| compound | space group | case | method | remark | result | lab value |
|---|---|---|---|---|---|---|
| tetragonal CdPb4S5 | No. 139 | uniaxial strain ε = -2% along [100] | evGW@r2SCAN | - | computed E_gap 1.1 eV | - |
| ZrTiSe4 | C2 | - | r2SCAN+D3(BJ) | - | volume 24 Å3/atom | ZrTiSe4 (P2/m): volume 23.13 Å³/atom (diffraction) |
| tetragonal Sc4TiCd5 | No. 123 | +1% equibiaxial strain in (110), other strain components zero | r²SCAN | - | magnetic moment 0.2 μB/atom | - |
| monoclinic Cd3BeS2Te2 | No. 6 | +1.5% equibiaxial strain in (001) | PET-OMat-S (machine-learned potential) | - | volume 28 Å3/atom | - |
| rhombohedral Al6Si5 | No. 167 | under 15 GPa pressure | HSE06 | - | computed lowest direct band-gap energy E_dir 1.437 eV; m_h* (harmonic average over directions) 0.362 m0 | - |
| MgCuP | P4/nmm | - | BEEF-vdW | - | Hill-averaged shear modulus G_H 44.91 GPa; modulus of elasticity (Hill average) 115.4 GPa; C11 166.4 GPa; C12 24.78 GPa; C13 67.61 GPa | - |
| orthorhombic C4H3IN2 | No. 62 | - | PET-MAD-S 1.6+D3(BJ) (machine-learned potential) | - | bulk modulus B 12 GPa | - |
| rhombohedral SrCa3Pt2Pd | No. 160 | R3m-ordered, unlike-pair fraction 25% | r²SCAN | - | electronic DOS in a window of about ±0.4 eV centered on the Fermi energy 0.314 states/eV per atom; total energy minus that of the R3m configuration in which 50% of pairs are unlike 5.797 meV per atom | - |
| tetragonal TiNbPb2As2 | No. 99 | - | HSE06 | - | electronic DOS in a window of about ±0.2 eV centered on the Fermi energy 0.271 states/eV per atom | - |
| Ca2Rh | Pnma | - | r²SCAN | - | E_f -0.3 eV atom⁻¹ | - |
| trigonal GeSb4Se7 | No. 164 | uniaxial strain ε = +1% along [1-100] | r2SCAN+rVV10 | - | unit cell dimension a 4.047 Å; c-axis lattice parameter 22.45 Å; ρ 5.839 g cm⁻³; average distance from each atom to its closest neighbor 2.812 Å; smallest first-neighbour distance of selenium 2.787 Å; longest Se bond length in the first coordination shell 3.001 Å | - |
| rhombohedral La2NiVO6 | No. 148 | under 1.5 GPa pressure | r2SCAN+rVV10 | doubtful: the run may have ended in a false, metastable or unconverged electronic or spin state | electronic DOS in a window of about ±0.2 eV centered on the Fermi energy 0.467 states/eV per atom; spin polarisation near the Fermi level -100 % | - |
| orthorhombic Ti2V4Pd3 | No. 42 | - | PBEsol | - | volume 14 Å3/atom | - |
| orthorhombic HfZr2Ru4Ge2Si2 | No. 71 | - | HISS | - | computed E_gap 0.0 eV | - |
| 2H-WTe2 | - | uniaxial strain ε = +1.5% along [11-20] | r2SCAN+rVV10 | - | reflectance at 589 nm 42.97 %; 589 nm refractive index 4.484; optical extinction coefficient at a wavelength of 589 nm 1.172; 193 nm refractive index 1.417; optical extinction coefficient at a wavelength of 193 nm 2.078 | - |
| ZrTi2SnS8 | C2/m | - | r²SCAN | - | smallest first-neighbour distance of sulfur 2.449 Å; longest S bond length in the first coordination shell 2.568 Å | - |